compound; space group; system; theory; remark; result; experimental value
Ru2NiAl; Fm-3m; -; PBEsol; -; "elastic tensor component C44 180.5 GPa; Poisson's ratio (Voigt–Reuss–Hill average) 0.315; longitudinal wave velocity of the polycrystalline aggregate 6.378 km/s; aggregate shear-wave velocity VS 3.313 km/s; Debye temperature (elastic) 474.5 K"; -
MoPt7; P-6m2; -; r2SCAN; -; bulk modulus B 277 GPa; -
Ti8NiZn3; P4/mmm; -; r2SCAN; -; DOS within ~0.4 eV of EF 0.795 states/eV per atom; -
Cd3Mg2Se3Te2; R3m; at 4 gigapascals; HSE06; -; DOS within ~0.2 eV of EF 0.086 states/eV per atom; -
BF2; P2_1/c; -; rev-vdW-DF2; -; calculated energy band gap 4.89 eV; -
SrCdCu4O6; Pmm2; -; SevenNet-0 (machine-learned potential); without LO-TO splitting; highest optical phonon frequency at Γ 564 cm-1; -
Ba4Mg8SnBiAs6; I-42m; -; PET-OMat-S (machine-learned potential); -; V/N 27.1 Å^3/atom; -
Ti4Mo3; C2/m; +3% biaxial strain in the (100) plane; r2SCAN-L; doubtful: the average over energy may be far from the value at the Fermi level itself, and can even change the other way; DOS within ~0.2 eV of EF 1.351 states/eV per atom; -
C4H10F4PbS2; P2_1/c; -; vdW-DF3-opt1; doubtful; electron effective mass 3.44 m_e; -
SnZn2SeS2; C2/m; using the SnNi2SeS2 cell parameters; r2SCAN; -; "average nearest-neighbour interatomic distance 2.390 angstrom; avg. 1NN shell distance (Zn site) 2.404 angstrom"; -
Sr2Ca4SeTe5; C2/m; +1% uniaxial strain along [010]; PBEsol; -; V/N 32.0 Å^3/atom; -
HfZr2VN4; Cm; uniaxial [100] strain of -1.5%; PBEsol; -; magnetic moment per atom 0.00 μB/atom; -
Ga6AlN6As; R3m; at 2 gigapascals; r2SCAN; -; DOS within ~0.4 eV of EF 0.122 states/eV per atom; -
Nb5Au2; I4/mmm; -; PET-OMat-S (machine-learned potential); -; "Hill-averaged shear modulus GH 20.04 GPa; VRH-averaged elastic modulus E 57.80 GPa; elastic tensor component C11 214.1 GPa; elastic tensor component C12 150.5 GPa; elastic tensor component C13 133.2 GPa; elastic tensor component C33 233.8 GPa"; -
Au7Cu2In2; Immm; using the Au7Ag2In2 cell parameters; r2SCAN; -; "average nearest-neighbour interatomic distance 2.804 angstrom; average distance from the Cu site to its 12 nearest neighbors 2.926 angstrom"; -
MnCoB2; Pmc2_1; -; r2SCAN; -; "DOS within ~0.2 eV of EF 0.405 states/eV per atom; spin polarization ratio near the Fermi energy -48.73 %; largest local spin magnetic moment μ_spin 2.284 μB; μ_orb of the most magnetic element 0.014 μB"; -
Ga4NP2As; P3m1; -; r2SCAN; -; V/N 18.6 Å^3/atom; -
CrIrPd6; P4/mmm; -; PET-OMat-S (machine-learned potential); -; minimum optical phonon frequency ω_min at the Γ point (imaginary modes negative) 67.74 cm-1; -
EuSe2; I4/mmm; -; PBEsol+SOC; -; magnetic moment per atom 2.11 μB/atom; EuSe2 (tetragonal, I4/mcm): saturation moment per atom = 2.333 μB (single crystal, in a saturating field, 2 K, isothermal magnetisation)
Nb; Im-3m; +0.8% biaxial strain in the (110) plane; GFN1-xTB (tight binding); -; "energy difference ΔE with respect to the unstrained lattice 1.404 meV atom⁻¹; avg. in-plane stress (+ = tension) 1.071 GPa"; -
Na3Mn2BiO6; C2/m; at 5 gigapascals; HSE06; -; V/N 11.7 Å^3/atom; -
CoV3Ge2; P3m1; -; r2SCAN; doubtful; magnetic moment per atom 0.46 μB/atom; -
Te2Se; P6_3mc; uniaxial [0001] strain of +3%; r2SCAN+rVV10; -; V/N 31.2 Å^3/atom; -
Hf3Zr3AgSb2; P-62m; -; mBEEF; -; V/N 21.4 Å^3/atom; -